First-principles data

Within PET-OMAD-S (machine-learned potential), PbPO$_2$Br in I4mm, tetragonal is found to have a volume of 17.0 A^3/atom.

KYS$_2$ in R$\bar{3}$m, rhombohedral was studied in DFT (LDA), where its volume equals 24.2 A^3/atom. When KYS2 (R-3m) is measured, the volume is 25.54 Å³/atom (293 K, diffraction).

RbLiZnS2 in C2/c was studied in PET-MAD-S 1.6 (machine-learned potential), where its volume equals 22.4 A^3/atom.

Within GAM, HfRhNiCu in Pmmm (-1.6% biaxial strain in the (001) plane) is found to have a volume of 14.2 A^3/atom.

Within SevenNet-0 (machine-learned potential), NaAlSe$_2$O$_8$ in C2/m, monoclinic is found to have a volume of 13.6 A^3/atom.

LaYPt$_2$ in Amm2, orthorhombic was studied in DFT (LDA), where its volume equals 22.3 A^3/atom.

ordered Sn$_{0.125}$Si$_{0.875}$ in Cm, monoclinic (biaxially strained by +1.6% in the (001) plane) was studied in PET-OMat-S (machine-learned potential), where its volume equals 22.5 A^3/atom.

Sr$_5$Se$_3$STe in Cm, monoclinic was studied in PET-MAD-S 1.6 (machine-learned potential), where its volume equals 31.4 A^3/atom.